At the HSE06, with the vacuum from r²SCAN+rVV10 level, the (001) face of Al<sub>4</sub>TlP<sub>3</sub>S<sub>2</sub> (P-4m2, #115) shows an IP (HSE06) of 4.41 eV and an EA (HSE06, most stable surface) of 2.07 eV. At the DFT-r2SCAN level, ZrTi2Al (Cmcm) shows a largest atomic magnetic moment of 0.39 Bohr magnetons, a magnetization of 0.00 T, an absolute spin polarisation at the Fermi level of 0.0 % and a lowest energy among non-FM spin configurations, referenced to FM of -4 meV per magnetic atom. According to DFT-r2SCAN, H in an interstitial position (H<sub>i</sub>) in Ni<sub>2</sub>YTb<sub>2</sub> (C2/m, #12) (remark: 4f moments left out) has a H binding energy (one added atom) of 0.97 eV, a change in cell volume induced by one extra hydrogen atom of 3.5 Å³ and a ΔM<sub>tot</sub> of the cell on adding one H atom of -1.4 Bohr magnetons. According to DFT-r2SCAN, Sn<sub>2</sub>NiLa (Cmcm, #63) has a formation energy from the elements of -0.70 eV atom⁻¹. At the DFT-r2SCAN level, Ba2Pt2H (P-6m2) shows a calculated bandgap of 0.00 eV. According to r²SCAN+rVV10, TiCu<sub>4</sub>S<sub>4</sub> (I-42m, #121) has a formation energy from the elements of -0.72 eV atom⁻¹. According to the study of a defect (r²SCAN, against HSE06's band edges), P at the S position (PS) in Ra<sub>2</sub>SiS<sub>4</sub> (P2<sub>1</sub>/m, #11) has an E<sub>f</sub>(defect) at E<sub>F</sub> = (E<sub>V</sub> + E<sub>C</sub>)/2 for the most favorable chemical potentials of 0.98 eV. According to DFT-r2SCAN, the (10-11) face of AlB2-type magnesium diboride has a surface energy per unit area of 1.89 J/m2. According to HSE (25% exact exchange in Si, 33% in Ge) defect energies with mass action, Ge with 30% Si, doped with 10^20.35 cm⁻³ Ga, grown at 900 °C (remark: in holes, at the solubility limit) has a log10 doping limit (cm⁻³) of 20.51. Experiment gives NaMnO2 (Pmmn) a density of 4.2 g/cm³ (β). According to r²SCAN+U, sodium manganese dioxide (NaMnO<sub>2</sub>) (Pmmn, #59) has a ρ<sub>calc</sub> of 4.23 g cm⁻³ and an energy relative to the most stable decomposition products of -73 meV/atom. According to our DFT code (r²SCAN), ZnTe, doped with 10^16.8 cm⁻³ Li, grown at 600 °C with anion share 0.98 (remark: in holes, at the solubility limit) has a log10 doping limit (cm⁻³) of 20.02. At the r²SCAN+rVV10 level, Hf2MoPd (Fm-3m) shows a ρ<sub>calc</sub> of 13.16 g cm⁻³, an energy relative to the most stable decomposition products of 11 meV/atom, a cohesion energy of 6.37 eV atom⁻¹ and a DOS at the Fermi level of 0.38 per eV per atom. According to DFT-r2SCAN, the (10-12) face of Hf<sub>4</sub>NS (P6<sub>3</sub>/mmc, #194) has a surface energy per unit area of 2.11 J/m2. At the r²SCAN+rVV10 level, TlZnBr3 (P212121) shows a mean atomic volume of 31.4 Å³/atom. According to DFT-PBEsol, AlGaP<sub>2</sub>/Si with a cation-terminated interface at +1.25% strain has an absolute barrier strain of 0.879 %. At the DFT-r2SCAN level, OsMg<sub>2</sub>H<sub>6</sub> (P-3m1, #164) shows a ρ<sub>calc</sub> of 4.25 g cm⁻³, an energy relative to the most stable decomposition products of 125 meV/atom and a cohesion energy of 3.12 eV atom⁻¹. According to RPBE, the (001) face of GaCo<sub>2</sub>ThGe (I4mm, #107) has a RPBE-calculated hydrogen adsorption energy ΔE_H* of -0.36 eV. According to VASP (PBEsol with hybrid band edges), SnS grown at 350 °C (anion share 1) with Na at a doping level of 10^18.3 cm⁻³ has a log₁₀ of the hole density in cm⁻³ of 18.68, an acceptor ionisation energy of 0.00140 eV and a supersaturation expressed as a chemical potential difference of -0.367 eV. At the HSE (33% exact exchange) defect energies in mass action level, GaAs grown at 850 °C (anion share 0) with Zn at a doping level of 10^18.5 cm⁻³ shows a log₁₀ of the hole density in cm⁻³ of 18.50 and a base-10 logarithm of the compensating charge per cubic centimeter of 13.6. Measurements on WC (hexagonal, P-6m2) find a density of 15.72 g/cm³ and a cohesive energy of 8.31 eV per atom (atomization energy from thermochemical data at 298 K). According to r²SCAN+rVV10, WC (Fm-3m) has a ρ<sub>calc</sub> of 15.73 g cm⁻³, an energy relative to the most stable decomposition products of 495 meV/atom, a cohesion energy of 7.76 eV atom⁻¹ and a DOS at the Fermi level of 0.49 per eV per atom. According to DFT-r2SCAN, Ba<sub>2</sub>SeS (R-3m, #166) has a ρ<sub>calc</sub> of 4.59 g cm⁻³, an energy relative to the most stable decomposition products of 4 meV/atom and a cohesion energy of 4.79 eV atom⁻¹. At the DFT code (r²SCAN, Freysoldt) level, La-adjacent fourfold vacancy in the HfO<sub>2</sub> lattice at a Δμ(O) of −2.4 eV shows a thermal ionisation energy of the first trapped electron of 1.83 eV and an effective U of 0.667 eV. In experiments on UPS (P4/nmm), the volume is 19.34 Å³/atom (diffraction). According to DFT-r2SCAN, UPS (P4/nmm) has a mean atomic volume of 20.0 Å³/atom. At the DFT code (PBEsol) level, AlN: AlN with 2 C and 1 H added, structure 7afd7b shows a total energy change from the initial state of -0.47 eV. At the r²SCAN+rVV10 level, La7Te8 (Fm-3m) shows a ρ<sub>calc</sub> of 6.19 g cm⁻³, an energy relative to the most stable decomposition products of 8 meV/atom, a cohesion energy of 5.16 eV atom⁻¹ and a DOS at the Fermi level of 0.53 per eV per atom. At the HSE (33% exact exchange) defect energies in mass action level, CuI grown at 350 °C (anion share 0.7) with Zn at a doping level of 10^16 cm⁻³ shows a log₁₀ of the hole density in cm⁻³ of 19.96. At the r²SCAN+rVV10 level, YbAu2 (Imma) shows a net magnetic moment μ of 0.00 Bohr magnetons per atom. According to r²SCAN ΔSCF with a full core hole, the BrSi–Si(OH) dimer structure (ε = +0.5%) has an O 1s CLS of -0.22 eV and a ΔBE(Si 2p, left atom) of 0.65 eV. According to DFT-r2SCAN, TlPd<sub>2</sub>La (Fm-3m, #225) has a mean atomic volume of 21.7 Å³/atom. At the r²SCAN+rVV10 level, GaZrS (P4/nmm) shows a mean atomic volume of 17.8 Å³/atom. At the r²SCAN+rVV10 level, Re<sub>4</sub>Li<sub>4</sub>O<sub>7</sub>SeF<sub>14</sub> (Pma2, #28) (no spin) shows a ρ<sub>calc</sub> of 4.97 g cm⁻³ and a cohesion energy of 4.65 eV atom⁻¹. According to our DFT code (PBEsol), Si: the Si(001) surface with 3 Cl added and 2 Si removed, structure 6e4785 has a total energy change from the initial state of -0.19 eV.